Calculated properties

- strontiofluorite (strontium fluoride), -1% (110) biaxial strain: DFT-LDA (remark: without LO-TO splitting) highest optical phonon frequency at Γ 312 cm^-1; vs lab value: unstrained SrF2 (fluorite, Fm-3m): highest zone-centre phonon = 383 cm⁻¹ (300 K)
- Zn₃V (Pm-3m, no. 221): r2SCAN meta-GGA (remark: without LO-TO splitting) highest optical phonon frequency at Γ 278 cm^-1
- MoLaMgTlO₆ (F-43m, no. 216): PET-OMat-S+D3(BJ) (machine-learned potential) (remark: without LO-TO splitting) highest optical phonon frequency at Γ 790 cm^-1
- Rb₅Cl₄I (P4/mmm, no. 123), 1.5 GPa: MACE-MPA-0 (machine-learned potential) (remark: without LO-TO splitting) highest optical phonon frequency at Γ 187 cm^-1
- rock-salt ScN (Fm-3m), +1.5% uniaxial strain along [001]: optB88-vdW (remark: without LO-TO splitting) highest optical phonon frequency at Γ 292 cm^-1; vs lab value: ScN (Fm-3m): highest zone-centre phonon = 340.7 cm⁻¹ (film, spectroscopic ellipsometry)
- CoH (Fm-3m): DFT (PBEsol) (remark: without LO-TO splitting) highest optical phonon frequency at Γ 760 cm^-1
- LuSc6AlN8 (Pmm2): MACE-MPA-0 (machine-learned potential) (remark: without LO-TO splitting) highest optical phonon frequency at Γ 646 cm^-1
- TaRuO₄ (Cmmm, no. 65): MACE-MPA-0 (machine-learned potential) (remark: without LO-TO splitting) highest optical phonon frequency at Γ 641 cm^-1
- Hg2STe (P3m1), on the lattice of Cd2STe: DFT (PBEsol) (remark: without LO-TO splitting) highest optical phonon frequency at Γ 245 cm^-1
- lead(II) chloride (PbCl₂), free-standing 2D crystal: DFT (PBE) (remark: without LO-TO splitting) highest optical phonon frequency at Γ 177 cm^-1
- TaPb₂FeO₆ (Pmm2, no. 25): PET-OMat-S (machine-learned potential) (remark: without LO-TO splitting) highest optical phonon frequency at Γ 691 cm^-1
- Ga₂YLuO₆ (Imm2, no. 44): MACE-MPA-0 (machine-learned potential) (remark: without LO-TO splitting) highest optical phonon frequency at Γ 672 cm^-1
- ZnSiN2 (P3m1): PET-OMAD-S (machine-learned potential) (remark: without LO-TO splitting) highest optical phonon frequency at Γ 999 cm^-1
- cubic PbTiO3 (Pm-3m): DFT (PBEsol) (remark: without LO-TO splitting) highest optical phonon frequency at Γ 496 cm^-1; vs lab value: PbTiO3 (tetragonal perovskite, P4mm): highest zone-centre phonon = 626.8 cm⁻¹ (ceramic, 300 K, unpolarised Raman)
- ReO3-type tungsten(VI) oxide, +1.5% (110) biaxial strain: SevenNet-0 (machine-learned potential) (remark: without LO-TO splitting) highest optical phonon frequency at Γ 595 cm^-1
- 4H-germanium carbide: DFT (PBEsol) (remark: without LO-TO splitting) highest optical phonon frequency at Γ 768 cm^-1
- Sn₂Au₃Ni₃ (Amm2, no. 38): MACE-MPA-0 (machine-learned potential) (remark: without LO-TO splitting) highest optical phonon frequency at Γ 168 cm^-1
- BST50 (BaSrTi₂O₆) (R3m, no. 160), -1% (0001) biaxial strain: DFT (PBEsol) (remark: without LO-TO splitting) highest optical phonon frequency at Γ 807 cm^-1
- Mo₂Nb₃TaC₃ (P3m1, no. 156): PET-OMat-S (machine-learned potential) (remark: without LO-TO splitting) highest optical phonon frequency at Γ 630 cm^-1
- Sn2GeSi (P3m1), +1.5% biaxial strain in the (0001) plane: GFN1-xTB (tight binding) (remark: without LO-TO splitting) highest optical phonon frequency at Γ 344 cm^-1
- fluorite-type LuH2 (Fm-3m), +1.5% biaxial strain in the (110) plane: PET-OMAD-S (machine-learned potential) (remark: without LO-TO splitting) highest optical phonon frequency at Γ 1245 cm^-1; vs lab value: unstrained LuH2 (Fm-3m): highest zone-centre phonon = 1200 cm⁻¹ (powder, Raman spectroscopy)
- Al4SbAs3 (P-43m), -0.75% biaxial strain in the (001) plane: GFN1-xTB (tight binding) (remark: without LO-TO splitting) highest optical phonon frequency at Γ 365 cm^-1
- Ba2SnPbO6 (P4/mmm): DFT (PBEsol) (remark: without LO-TO splitting) highest optical phonon frequency at Γ 628 cm^-1
- ZnSnO₂ (R3m, no. 160): MACE-MPA-0 (machine-learned potential) (remark: without LO-TO splitting) highest optical phonon frequency at Γ 451 cm^-1
- Ag3CuNi2Sn2 (Pm): PET-OMat-S (machine-learned potential) (remark: without LO-TO splitting) highest optical phonon frequency at Γ 187 cm^-1
- SiGeO4 (I41md), -1% uniaxial strain along [001]: rigid-ion Morse (force field) (remark: without LO-TO splitting) highest optical phonon frequency at Γ 1025 cm^-1
- bismuth sodium titanate (NaBiTi₂O₆) (P4mm, no. 99), +1.5% (001) biaxial strain: DFT-LDA (remark: without LO-TO splitting) highest optical phonon frequency at Γ 785 cm^-1
- AlZn (R-3m, no. 166), +1% (0001) biaxial strain: PET-OMAD-S (machine-learned potential) (remark: without LO-TO splitting) highest optical phonon frequency at Γ 295 cm^-1
- NiRuTi₂Si₂ (R-3m, no. 166): PET-OMat-S (machine-learned potential) (remark: without LO-TO splitting) highest optical phonon frequency at Γ 315 cm^-1
- Fe₄ScGd (F-43m, no. 216): MACE-MPA-0 (machine-learned potential) (remark: not the ground state; without LO-TO splitting) highest optical phonon frequency at Γ 249 cm^-1
- ZnPbSSe (Pmm2, no. 25): PET-OMat-S (machine-learned potential) (remark: without LO-TO splitting) highest optical phonon frequency at Γ 306 cm^-1
- ZnCdSeTe (P3m1, no. 156): DFT (PBEsol) (remark: without LO-TO splitting) highest optical phonon frequency at Γ 206 cm^-1